Task: estimate the PET-OMat-S (machine-learned potential) result for monoclinic ordered PtGe₀.₃₇₅Si₀.₆₂₅ (space group Cm).
Answer: mean atomic volume 15.9 Å^3/atom

Q: What does DFT (PBEsol) give for AuMn (space group Pm-3m) (on the lattice of NiMn)?
A: The D(E) averaged from about 0.2 eV below to about 0.2 eV above E_F is 0.979 states/eV per atom, the avg. Fermi velocity v_F is 3.742 10⁵ m/s, the spin polarization near the Fermi level is -56.41 %, the elastic modulus C11 is 415.4 GPa, the elastic modulus C12 is 465.7 GPa and the elastic modulus C44 is 214.8 GPa.

Task: estimate the DFT (PBE) result for trigonal AgCl₆Cs₂Ga (space group P3̄m1) (+2.4% [0001] uniaxial strain) (remark: doubtful).
Answer: directionally averaged hole effective mass (harmonic mean) 4.463 m0

Q: What does PET-OMAD-S (machine-learned potential) give for orthorhombic Li₇Sn₂ (space group Cmmm) (+1% [010] uniaxial strain)?
A: The mean atomic volume is 17.3 Å^3/atom.
Experiment gives unstrained Li7Sn2 (Cmmm) a volume of 17.84 Å³/atom (diffraction).